Computed values

Formula; Symmetry; System; Theory; Remark; Result; measured
C4H12Si; #62; under 6 GPa pressure; HSE06+D3; -; "a-axis length 11.70 Å; b-axis lattice constant 7.028 Å; lattice constant c 5.654 Å; D_calc 1.261 g cm⁻³; average nearest-neighbor distance 1.130 Å; shortest C–neighbor distance in the first coordination shell 1.083 Å"; C4H12Si (Pnma): a = 13.131, b = 8.198, c = 6.329 Å (single crystal, 100 K, single-crystal X-ray diffraction, on the paper's own axes)
AgAl4Co3; #123; under 6 GPa pressure; HSE12s; -; atomic volume 12.0 Å³/atom; -
LaY2RhPd2Al3; Amm2; +1.5% uniaxial strain along [001]; WC; -; N(E) within ~0.2 eV of E_F 0.689 states/eV per atom; -
C2GeHf3; #194; -; PET-MAD-S 1.6 (machine-learned potential); -; lowest zone-centre optic mode frequency (negative when imaginary) 50.05 1/cm; -
C4CrHfZr2; #1; Cm-type ordering; GGA-PBEsol; -; "N(E) within ~0.4 eV of E_F 0.384 states/eV per atom; near-E_F spin polarization 44.17 %; largest atomic spin magnetic moment 1.502 μB; ΔE relative to the C2/m configuration 10.28 meV/atom"; -
Co6Ni2Pt; #164; -; MN15-L; -; "N(E) within ~0.2 eV of E_F 0.854 states/eV per atom; near-E_F spin polarization -72.70 %; largest atomic spin magnetic moment 2.018 μB"; -
tungsten disulfide; #187; under 4.5 GPa pressure; r²SCAN+rVV10; -; theoretical bandgap energy 1.18 eV; WS2 (P-6m2): optical gap = 2.0 eV (film, 1 layer, photoluminescence)
Ge3Si3N8; R3; -; PET-MAD-S 1.6+D3(BJ) (machine-learned potential); -; lowest zone-centre optic mode frequency (negative when imaginary) 176.4 1/cm; -
MnGa2SbO8; Cmmm; at 20 GPa; HSE; -; atomic volume 9.4 Å³/atom; -
AuBa2N; #63; -; MS-B86bl; -; theoretical bandgap energy 0.00 eV; -
GdMoO4; #141; -; r²SCAN+SOC; -; net magnetic moment μ 1.33 Bohr magnetons per atom; -
AuFSrTe; #129; -; HSE; -; enthalpy of formation -1.98 eV/atom; -
hexagonal-diamond germanium; #194; biaxially strained by +4.5% in the (11-20) plane, cell otherwise fixed; r²SCAN; -; "strain energy per atom 46.03 meV/atom; mean in-plane stress σ_∥ (positive = tensile) 6.694 GPa"; -
Sc2In3Al2N7; I4mm; -; GW (G₀W₀@r²SCAN); -; theoretical bandgap energy 1.15 eV; -
Au2Ca3Mg2P4; #164; -; GAM; -; atomic volume 21.5 Å³/atom; -
RuPt2Ni2Co5; P4mm; -; TM; -; "N(E) within ~0.2 eV of E_F 1.159 states/eV per atom; near-E_F spin polarization -54.52 %; largest atomic spin magnetic moment 1.933 μB"; -
Ca2O6SbY; #225; -; BLYP; doubtful: it includes the strain energy of another functional's geometry; enthalpy of formation -2.56 eV/atom; -
Mg2Be4Se3Te3; P3m1; -; GGA-PBEsol; -; "elastic stiffness constant C13 30.95 GPa; elastic stiffness constant C33 123.5 GPa; elastic stiffness constant C44 17.87 GPa; ν (Hill average) 0.300; polycrystalline longitudinal elastic wave velocity v_l 4.567 km s⁻¹; v_t (polycrystal) 2.440 km s⁻¹"; -
Al3Mo3NbTi; #25; +3% shear, axes [100] and [001]; v2-sregTM; -; N(E) within ~0.2 eV of E_F 0.663 states/eV per atom; -
Mo3S2Se6Sn; #187; -; rev-vdW-DF2; -; N(E) within ~0.4 eV of E_F 0.203 states/eV per atom; -
Ba2CaN2; #139; -; r²SCAN; -; N(E) within ~0.2 eV of E_F 0.818 states/eV per atom; -
BaFeLaO6Sn; #7; in the SrLaFeSnO6 lattice; vdW-DF-cx; -; net magnetic moment μ 0.50 Bohr magnetons per atom; -
Al3Cr4Hf; #123; in the TaCr4Al3 lattice; GGA-PBEsol; doubtful; "MAE (positive for easy axis) 0.144 meV/atom; MAE per unit volume (positive for easy-axis anisotropy) 1.669 MJ/m³"; -
Y6ScInN8; P2/m; -; r²SCAN; -; electron band mass 0.28 m_e; -
Ba3Nb2O8; #166; in the Sr3Nb2O8 lattice; r²SCAN; -; theoretical direct band gap 5.403 eV; -
Bi2In; #191; +1.6% [1-100] uniaxial strain, lateral dimensions fixed; GGA-PBEsol; doubtful; "mean Fermi velocity ⟨v_F⟩ 10.29 10⁵ m/s; strain energy per atom 1.079 meV/atom"; -
ScAl3N4; R3m; -; GGA-PBEsol; doubtful; harmonic average of the effective mass of holes over crystal directions 1.014 m_e; -
Ge2Te; #63; -; LDA; -; enthalpy of formation 0.03 eV/atom; -
SnSi3O8; C2; -; LDA; doubtful; harmonic average of the effective mass of holes over crystal directions 4.154 m_e; -
perfluoronaphthalene (C10F8); -; uniaxial strain ε = +0.8% along [010]; rVV10; -; "d_max from C to its first coordination shell 1.446 Å; average transverse strain -0.335 %"; -
CoFeNiPt; #47; -; GGA-PBEsol; -; atomic volume 11.9 Å³/atom; -
Li2SeTa2Te3; #156; -; TASK; -; electron band mass 0.39 m_e; -